DFT results

ceria (CeO2) by DFT (r2SCAN) -> bulk modulus 192 GPa; vs experiment: bulk modulus 220 GPa (fluorite)
GdMgGa (space group P-62m) by DFT (r2SCAN) -> bulk modulus 62 GPa
Pd2HgIn (space group Pm-3m) by DFT (r2SCAN) -> bulk modulus 130 GPa
CsK2Au3Bi2 (space group P63/mmc) by r2SCAN+rVV10 -> bulk modulus 19 GPa
Mg2TiO3(TeO3) (space group P-3) by r2SCAN+rVV10 -> bulk modulus 60 GPa
Tl2ZnF8 (space group C2/m) by r2SCAN+rVV10 -> bulk modulus 77 GPa
LiBeN (space group P-6m2) by r2SCAN+rVV10 -> bulk modulus 73 GPa
GdAl2C2 (space group P-3m1) by DFT (r2SCAN) -> bulk modulus 153 GPa
Ti2AlB6 (space group P6/mmm) by DFT (PBE) -> bulk modulus 235 GPa
Ti2Ga3 (space group P4/m) by DFT (PBE) -> bulk modulus 108 GPa
V4GeSiC2 (space group P-6m2) by DFT (r2SCAN) -> bulk modulus 209 GPa
La3HfGe2As3 (space group P63/mcm) by DFT (r2SCAN) -> bulk modulus 70 GPa
α2-Ti3Al by DFT (r2SCAN) -> bulk modulus 121 GPa; vs experiment: bulk modulus 113 GPa
K35F39 (space group P2/m) by r2SCAN+rVV10 -> bulk modulus 21 GPa
ZnCo2Ti3N3 (space group P4/mmm) by DFT (r2SCAN) -> bulk modulus 231 GPa
V2SiB2 (space group Cmmm) by DFT (r2SCAN) -> bulk modulus 237 GPa